Calculated properties

actinium sulfide (space group Pnma); hybrid DFT (HSE06); volume 27.6 Å³/atom
nickel copper beryllium silicide (Ni4Cu2Be3Si3) (space group P6_3/mmc); DFT (r2SCAN); volume 10.7 Å³/atom
C6Cl4Sb2Ta3Ti6 (space group C2/m); DFT (r2SCAN); volume 14.8 Å³/atom
lutetium scandium carbide (LuScC) (space group F-43m); DFT (r2SCAN); shear modulus 52 GPa; Young's modulus 129 GPa
Bi12AlO20 (space group I23); r²SCAN+rVV10; shear modulus 33 GPa; Young's modulus 85 GPa
Ac2MgHfS6 (space group P21/c), (110) surface; r²SCAN+rVV10; surface energy 0.93 J/m2
Na2MgPt3 intermetallic (space group P6_3/mmc), neutral Mg vacancy, at the Mg-rich extreme; DFT (r2SCAN); defect formation energy 2.11 eV
scandium tantalum nitride (ScTaN) (space group P6_3mc); DFT (r2SCAN); net moment 0.00 μB/atom
uranium technetium germanide (U4Tc7Ge6) (space group Im-3m); DFT (r2SCAN); volume 16.9 Å³/atom
alpha-LiGaO2 (space group R-3m); DFT (r2SCAN); volume 8.8 Å³/atom; vs experimental value: LiGaO2 (Pna21): volume 10.75 Å³/atom (diffraction)
Y6VO12 (space group R-3); DFT (r2SCAN); density 5.17 g/cm³; energy above competing phases 99 meV/atom; cohesive energy 6.83 eV/atom; states at Fermi level 0.45 per eV per atom
magnesium iron vanadium oxide (MgFe5V6O24) (space group P1); r²SCAN+U; energy of formation -2.11 eV/atom
lithium magnesium indium telluride (LiMg2InTe4) (space group Pmn2_1), (010)-oriented surface; r²SCAN+rVV10; surface energy 0.42 J/m2
YFeNiSi2 (space group I-4m2); DFT (r2SCAN); mean energy of a set of vacancies 2.04 eV
Fe5Pd7 (space group C2/m); DFT (r2SCAN); shear modulus 55 GPa; Young's modulus 150 GPa
Nb3Rh11Cu4 intermetallic (space group Cmmm); DFT (r2SCAN); shear modulus 123 GPa; Young's modulus 314 GPa